Crystal, Symmetry, System, Functional, Remark, Result, measured
Ti2O3, #71, start: HSE06, DFT (HSE06), -, band gap of the HSE06 run from which G0W0 starts 1.58 eV, -
Pd2ZnAl(221) surface, #225, -, r²SCAN, -, work function 4.51 eV, -
LiTi2Ta6Nb10C15S6, #162, -, r²SCAN, -, magnetic moment 0.00 μB/atom, -
Hg3Zn3Se4S2(001) surface, #5, -, r2SCAN+rVV10, may be polar, surface energy 1.08 J/m2, -
Sr3Al2Mo3O6N6, #206, -, r²SCAN, -, formation energy -1.84 eV/atom, -
Ruddlesden-Popper Sr2TiO4, I4/mmm, -, DD-r2SCANH with spin-orbit coupling, -, computed band gap 4.34 eV, "band gap 3.52 eV (powder, 295 K, diffuse reflectance)"
Li3Ca3Y3Mg17Zn3, #160, non-spin-polarized, r²SCAN, -, density 2.47 g/cm³; cohesive energy 2.07 eV/atom; states at Fermi level 0.482 per eV per atom, -
Ca17AgMo5TcO36, #1, -, HSE, -, computed band gap 1.70 eV, -
Ba2Ca3Sb3, #193, -, r2SCAN+rVV10, -, volume 36.5 Å³/atom, -
Ba3NiAs2Cl4, #11, -, r2SCAN+rVV10, -, volume 32.5 Å³/atom, -
Pb2TeF2, #139, -, r2SCAN+rVV10, -, shear modulus 21 GPa; Young's modulus 56 GPa, -
Rh6In3SbS4, #10, -, HSE, -, computed least direct gap 0.58 eV; computed band gap with spin-orbit coupling 0.12 eV; density 8.18 g/cm³; energy above competing phases 3 meV/atom, -